Calculated properties

Calculations on schafarzikite (FeSb2O4) with DFT (r2SCAN) (remark: in its own antiferromagnetic order) yield a net magnetization of 0.0 μB per atom.

With optB88-vdW, we obtain for BN (boron nitride) (space group F-43m, no. 216) a ΔEf of -1.4 eV/atom. In experiments on it, the formation enthalpy is -266.1 kJ/mol, or -1.379 eV/atom (cubic (c-BN), 298 K).

With BLYP, we obtain for weissbergite (thallium antimony disulfide) a ΔEf of -0.4 eV/atom.

Calculations on chalcopyrite silver indium disulfide (space group I-42d, no. 122) (at the r2SCAN geometry) with GLLB-SC yield a calculated band-gap energy of 1.4 eV. When AgInS2 (I-42d) is measured, the band gap is 1.86 eV (300 K, polarized electroreflectance).

Calculations on Ca4LaO(BO3)3 (lanthanum calcium oxoborate) (space group Cm, no. 8) with PBE+D3 yield a calculated band-gap energy of 4.5 eV.

With HSE06+D3, we obtain for Sm2Ti2O5S2 (space group I4/mmm, no. 139) (remark: 4f levels left out) a calculated smallest direct gap of 1.99 eV. In experiments on it, the band gap is 2.1 eV.

Calculations on L12 Zr3Al with PBE+D3 yield a unit-cell parameter a of 4.322 Å. Experiment gives it a = 4.372 Å (Cu3Au type).

Calculations on ZrIrSn (space group P-62c, no. 190) with r2SCAN+rVV10 yield a unit-cell parameter a of 7.325 Å and a c-axis length of 7.371 Å. When ZrIrSn (P-62c) is measured, a = 7.321, c = 7.322 Å (single crystal, single-crystal X-ray diffraction).

With MS2, we obtain for ZnAl2O4 spinel (space group Fd-3m) a C33 of 305 GPa, a C44 of 145 GPa and a C66 of 145 GPa. In the lab, ZnAl2O4 (Fd-3m) shows a C44 of 139 GPa (spinel, single crystal, 298 K, Brillouin scattering).

With rVV10, we obtain for RuGa2 (space group Fddd, no. 70) a ΔEf of -0.3 eV/atom. Experiment gives it a formation enthalpy of -123 kJ/mol (give or take 0.017, by direct synthesis calorimetry).

Calculations on CsErZnTe3 (space group Cmcm, no. 63) (cell and ions relaxed in r2SCAN+rVV10) with G₀W₀@PBE (remark: 4f levels left out) yield a calculated band-gap energy of 2.5 eV. When it is measured, the band gap is 2.12 eV (approximate value).

With optB88-vdW, we obtain for Cs2HfF6 (space group P-3m1) (remark: without LO-TO splitting) a highest Γ-point phonon frequency of 575 cm-1.

Calculations on MgTe2O5 (space group Pbcn, no. 60) with hybrid DFT (HSE06) yield a calculated smallest direct gap of 3.40 eV.

With MACE-MPA-0 (a learned potential that was trained on PBE), at its own relaxed structure and not DFT's, we obtain for TaPt3 (space group P21/m, no. 11) an average volume per atom of 16 A^3/atom. When TaPt3 (P21/m) is measured, the volume is 15.35 Å³/atom (diffraction).

With vdW-DF2, we obtain for Sr (space group Fm-3m) an average volume per atom of 54 A^3/atom. Measurements on it find a volume of 56.32 Å³/atom (diffraction).

Calculations on BaHo2ZnO5 (space group Pnma) with BLYP yield an ion-clamped dielectric constant of 4.40.